DFT results

DFT-PBEsol run on SrCuSbF (P4/nmm, no. 129) (remark: without LO-TO splitting) finished: highest zone-center phonon = 305 cm-1
DFT-r2SCAN run on calcium tin oxide CaSnO₃ (C2/m, no. 12) (remark: without LO-TO splitting) finished: highest zone-center phonon = 706 cm-1
PET-OMat-S (machine-learned potential) run on CaLa₂AuAl₃Ge₂ (Amm2, no. 38) (remark: without LO-TO splitting) finished: highest zone-center phonon = 267 cm-1
DFT-r2SCAN run on barium tantalum niobium oxide BaTaNbO₆ (Cm, no. 8), +1.5% strain along [001], no Poisson relaxation (remark: without LO-TO splitting) finished: highest zone-center phonon = 846 cm-1
DFT-PBEsol run on InGa₃PSb₂As (Pmm2, no. 25), uniaxial strain ∥ [001]: -3% (remark: without LO-TO splitting) finished: highest zone-center phonon = 309 cm-1
DFT (LDA) run on intermetallic NiAuSn₂ (P3̄m1, no. 164) (remark: without LO-TO splitting) finished: highest zone-center phonon = 232 cm-1
DFT-PBEsol run on BeHg₃TeS₃ (R3m, no. 160), uniaxial strain ∥ [11̄00]: -1.6% (remark: without LO-TO splitting) finished: highest zone-center phonon = 513 cm-1
DFT-r2SCAN run on intermetallic Au₅Pb (R32, no. 155) (remark: without LO-TO splitting) finished: highest zone-center phonon = 121 cm-1
DFT-PBEsol run on KTlSeS (Ima2) (remark: without LO-TO splitting) finished: highest zone-center phonon = 268 cm-1
HISS run on YNi2Ga2C (P4/mmm) (remark: without LO-TO splitting) finished: highest zone-center phonon = 439 cm-1
DFT-PBEsol run on Sb₂GaP₃ (R3, no. 146) (remark: without LO-TO splitting) finished: highest zone-center phonon = 293 cm-1
DFT-PBEsol run on Hf₄CB₃ (Pm3̄m, no. 221) (remark: without LO-TO splitting) finished: highest zone-center phonon = 588 cm-1
rVV10 run on HfPbSe3Te (P3m1), +0.8% biaxial strain in the (0001) plane (remark: without LO-TO splitting) finished: highest zone-center phonon = 178 cm-1
DFT-r2SCAN run on tungsten arsenide WAs₂ (C2/m, no. 12), -1% equibiaxial strain in (001) (remark: without LO-TO splitting) finished: highest zone-center phonon = 305 cm-1
DFT-PBEsol run on lithium magnesium zinc nitride Li₂MgZnN₂ (R3m, no. 160), shear strain of +3% between the [112̄0] and [11̄00] directions (remark: without LO-TO splitting) finished: highest zone-center phonon = 552 cm-1
HISS run on nickel lead oxide Ni₂PbO₄ (Fd3̄m, no. 227) (remark: without LO-TO splitting) finished: highest zone-center phonon = 695 cm-1
DFT-PBEsol run on Sr₂MgBN₃ (P4/mmm, no. 123) (remark: without LO-TO splitting) finished: highest zone-center phonon = 1734 cm-1
r2SCAN+D4 run on CaF2 (Fm-3m), +1% uniaxial strain along [110] (remark: without LO-TO splitting) finished: highest zone-center phonon = 332 cm-1 [observed: unstrained CaF2 (fluorite, Fm-3m): highest zone-centre phonon 323 cm⁻¹ (single crystal, 300 K, Raman spectroscopy)]
DFT-r2SCAN run on monoclinic In₂Ge₂O₇, +0.5% equibiaxial strain in (001) (remark: without LO-TO splitting) finished: highest zone-center phonon = 1016 cm-1
DFT-r2SCAN run on Li₂Ga₂S₃Se (C2, no. 5), shear strain of +6.75% between the [001] and [010] directions (remark: without LO-TO splitting) finished: highest zone-center phonon = 378 cm-1
DFT-PBEsol run on gallium aluminum nitride GaAl₄N₅ (Immm, no. 71), under 9 GPa pressure (remark: without LO-TO splitting) finished: highest zone-center phonon = 798 cm-1
DFT-PBEsol run on intermetallic Nb₂V₃Al (R3̄m, no. 166) (remark: without LO-TO splitting) finished: highest zone-center phonon = 457 cm-1
MACE-MPA-0 (machine-learned potential) run on cadmium tin antimonide Cd₄SnSb (P4/mmm, no. 123) (remark: without LO-TO splitting) finished: highest zone-center phonon = 108 cm-1
DFT-PBEsol run on intermetallic HfBe₂ (P6/mmm, no. 191) (remark: without LO-TO splitting) finished: highest zone-center phonon = 627 cm-1
DFT-PBEsol run on 2H-SiC, (112̄0) biaxial strain, ε_∥ = +2.4%, ε_⊥ = 0 (remark: without LO-TO splitting) finished: highest zone-center phonon = 775 cm-1 [observed: unstrained SiC (3-layer polytype, F-43m): highest zone-centre phonon 795 cm⁻¹ (Raman)]
DFT-r2SCAN run on MgNbCo2 (P4/mmm) (remark: without LO-TO splitting) finished: highest zone-center phonon = 297 cm-1
DFT-PBEsol run on intermetallic CaHg₂ (Imma, no. 74) (remark: without LO-TO splitting) finished: highest zone-center phonon = 205 cm-1
DFT-r2SCAN run on intermetallic SrHg₂Mg₂ (I4/mmm, no. 139) (remark: without LO-TO splitting) finished: highest zone-center phonon = 239 cm-1
DFT-r2SCAN run on cesium sulfide Cs₂S (Fm3̄m, no. 225) (remark: without LO-TO splitting) finished: highest zone-center phonon = 133 cm-1
DFT-r2SCAN run on Si₄GeSn₃ (Cmm2, no. 35), (001) biaxial strain, ε_∥ = +4.5%, ε_⊥ = 0 (remark: without LO-TO splitting) finished: highest zone-center phonon = 378 cm-1
HSE06+D3 run on AuCOBr (Pmmn, no. 59) (remark: without LO-TO splitting) finished: highest zone-center phonon = 2256 cm-1
SevenNet-l3i5 (machine-learned potential) run on SnGe₄Si (Imm2, no. 44), under 3 GPa pressure (remark: without LO-TO splitting) finished: highest zone-center phonon = 359 cm-1